Computed values

[r²SCAN] As1 Ge1 Mg1 P1 in I2_12_12_1, No. 24: unit-cell parameter a = 5.819 Å, b-axis lattice constant = 5.899 Å, c = 10.86 Å, density = 3.613 g/cm3, average nearest-neighbor distance = 2.418 Å, mean separation ⟨d⟩ between germanium and its 4 closest neighbors = 2.385 Å
[r²SCAN] Al3 B1 N4 in P-43m, No. 215, 6 GPa: unit-cell parameter a = 4.159 Å, density = 3.411 g/cm3, average nearest-neighbor distance = 1.724 Å, shortest B–X distance (X in the first shell) = 1.644 Å, longest center-to-vertex distance in the B coordination polyhedron = 1.644 Å, ΔV/V = -2.373 %
[r²SCAN] Ti3Ir2NiInAl2 in Amm2: unit-cell parameter a = 3.045 Å, b-axis lattice constant = 12.51 Å, c = 7.230 Å, density = 9.113 g/cm3, average nearest-neighbor distance = 2.529 Å
[rev-vdW-DF2] PbF4 (lead tetrafluoride) in I4/mmm, No. 139: unit-cell parameter a = 4.334 Å, density = 6.259 g/cm3, average nearest-neighbor distance = 2.061 Å, shortest Pb–X distance (X in the first shell) = 1.991 Å, longest center-to-vertex distance in the Pb coordination polyhedron = 2.167 Å; vs measured: a = 4.247, c = 8.03 Å (SnF4 type), density = 6.7 g/cm³
[r²SCAN] Ir5 Rh1 Si4 in C2/m, No. 12, (001) biaxial strain, ε = +2.4%: unit-cell parameter a = 12.62 Å, b-axis lattice constant = 4.083 Å, c = 6.849 Å, density = 13.43 g/cm3, average nearest-neighbor distance = 2.417 Å, shortest Ir–X distance (X in the first shell) = 2.386 Å
[r²SCAN] Al2 As4 Sr3 in C2/c, No. 15, (100) biaxial strain, ε = -0.75%: unit-cell parameter a = 13.61 Å, b-axis lattice constant = 10.39 Å, c = 6.800 Å, density = 4.257 g/cm3, average nearest-neighbor distance = 2.671 Å, shortest As–X distance (X in the first shell) = 2.460 Å; vs measured: unstrained Al2 As4 Sr3 (monoclinic, C2/c): density = 4.259 g/cm³ (200 K, from X-ray cell)
[PBEsol] ordered CdBr1.5Cl1.5 in C2, No. 5, 1.5 GPa: unit-cell parameter a = 10.59 Å, c = 7.170 Å, density = 4.356 g/cm3, average nearest-neighbor distance = 2.465 Å, shortest Cl–X distance (X in the first shell) = 2.390 Å, longest center-to-vertex distance in the Cl coordination polyhedron = 2.492 Å
[r²SCAN] Ga1 In2 P3 Y6 in C2/m, No. 12, (010) biaxial strain, ε = +1%: unit-cell parameter a = 6.861 Å, b-axis lattice constant = 11.68 Å, c = 8.121 Å, density = 4.921 g/cm3, average nearest-neighbor distance = 2.881 Å, shortest Y–X distance (X in the first shell) = 2.770 Å
[r²SCAN] InAl2BN4 in P-42m, +3% biaxial strain in the (001) plane: unit-cell parameter a = 4.512 Å, c = 4.141 Å, density = 4.640 g/cm3, average nearest-neighbor distance = 1.797 Å, shortest B–X distance (X in the first shell) = 1.681 Å, longest center-to-vertex distance in the B coordination polyhedron = 1.681 Å
[r²SCAN] WAs2 in C2/m, +0.5% biaxial strain in the (001) plane: unit-cell parameter a = 9.117 Å, b-axis lattice constant = 3.365 Å, c = 7.700 Å, density = 10.79 g/cm3, average nearest-neighbor distance = 2.549 Å, shortest As–X distance (X in the first shell) = 2.444 Å; vs measured: WAs2 (C2/m): a = 9.085, b = 3.318, c = 7.69 Å (powder, X-ray diffraction, on the paper's own axes)
[r²SCAN] F6 Pd1 Ru1 in R-3, No. 148, (0001) biaxial strain, ε = -0.5%: unit-cell parameter a = 5.005 Å, c = 14.25 Å, density = 5.180 g/cm3, average nearest-neighbor distance = 1.954 Å, shortest Pd–X distance (X in the first shell) = 2.156 Å, longest center-to-vertex distance in the Pd coordination polyhedron = 2.156 Å
[HSE06] RbNaZn2As2 in P4mm: unit-cell parameter a = 4.240 Å, c = 8.349 Å, density = 4.304 g/cm3, average nearest-neighbor distance = 2.806 Å, mean separation ⟨d⟩ between zinc and its 4 closest neighbors = 2.607 Å
[r²SCAN] Ca2Mg2Au4AlGa in C222, -3% biaxial strain in the (010) plane: unit-cell parameter a = 5.745 Å, b-axis lattice constant = 12.43 Å, c = 5.744 Å, density = 8.206 g/cm3, average nearest-neighbor distance = 2.743 Å, shortest Al–X distance (X in the first shell) = 2.620 Å
[r²SCAN] Ba1 Pd1 Zn2 in R-3m, No. 166: unit-cell parameter a = 4.420 Å, c = 17.11 Å, density = 6.447 g/cm3, average nearest-neighbor distance = 2.767 Å, shortest Ba–X distance (X in the first shell) = 3.298 Å, longest center-to-vertex distance in the Ba coordination polyhedron = 3.826 Å
[HSE06] BaLuO6I in P312, +3% biaxial strain in the (0001) plane: unit-cell parameter a = 5.718 Å, c = 5.418 Å, density = 5.793 g/cm3, average nearest-neighbor distance = 2.027 Å, shortest O–X distance (X in the first shell) = 1.890 Å, longest center-to-vertex distance in the O coordination polyhedron = 1.890 Å
[r²SCAN] Al4 Ga1 In1 Pd4 in C2/m, No. 12, 9 GPa: unit-cell parameter a = 12.55 Å, b-axis lattice constant = 4.215 Å, c = 7.344 Å, density = 7.564 g/cm3, average nearest-neighbor distance = 2.470 Å, shortest Al–X distance (X in the first shell) = 2.439 Å
[r²SCAN] Br4 Cs1 Ge1 Rb1 in I4mm, No. 107, (110) biaxial strain, ε = -1%: unit-cell parameter a = 5.479 Å, c = 17.50 Å, density = 3.862 g/cm3, average nearest-neighbor distance = 2.967 Å, shortest Br–X distance (X in the first shell) = 2.713 Å, longest center-to-vertex distance in the Br coordination polyhedron = 2.914 Å
[r²SCAN] HfCuSi2 in P4/nmm, -1.2% biaxial strain in the (001) plane: unit-cell parameter a = 3.619 Å, c = 9.087 Å, density = 8.322 g/cm3, average nearest-neighbor distance = 2.507 Å, shortest Hf–X distance (X in the first shell) = 2.705 Å, longest center-to-vertex distance in the Hf coordination polyhedron = 3.028 Å; vs measured: unstrained HfCuSi2 (AsCuSiZr type, P4/nmm): a = 3.732, c = 8.99 Å (X-ray diffraction)
[r²SCAN] As2 Ga4 In1 Sb3 in R3m, No. 160, under uniaxial strain of -0.75% in the [0001] direction: unit-cell parameter a = 4.278 Å, c = 51.90 Å, density = 5.503 g/cm3, average nearest-neighbor distance = 2.557 Å, shortest In–X distance (X in the first shell) = 2.627 Å, longest center-to-vertex distance in the In coordination polyhedron = 2.822 Å
[HSE06+D3] S4 Te1 Zr1 in P2/m, No. 10: unit-cell parameter a = 5.989 Å, b-axis lattice constant = 3.708 Å, c = 6.529 Å, density = 3.975 g/cm3, average nearest-neighbor distance = 2.575 Å, conventional unit cell angle β = 90.54 °
[r²SCAN] ordered Cd0.2Zn0.8Te in I-4m2, No. 119: unit-cell parameter a = 4.377 Å, c = 31.14 Å, density = 5.634 g/cm3, average nearest-neighbor distance = 2.671 Å
[r²SCAN] Al1 In5 P6 in P-4m2, No. 115: unit-cell parameter a = 4.123 Å, c = 17.50 Å, density = 4.391 g/cm3, average nearest-neighbor distance = 2.514 Å
[r²SCAN] Pd1 Ti1 Zr1 in P4/nmm, No. 129: unit-cell parameter a = 3.195 Å, c = 10.57 Å, density = 7.557 g/cm3, average nearest-neighbor distance = 2.786 Å
[r²SCAN] cubic cesium lead fluoride: unit-cell parameter a = 4.833 Å, density = 5.840 g/cm3, average nearest-neighbor distance = 2.617 Å, mean separation ⟨d⟩ between cesium and its 12 closest neighbors = 3.418 Å; vs measured: a = 4.8 Å (diffraction), density = 6 g/cm³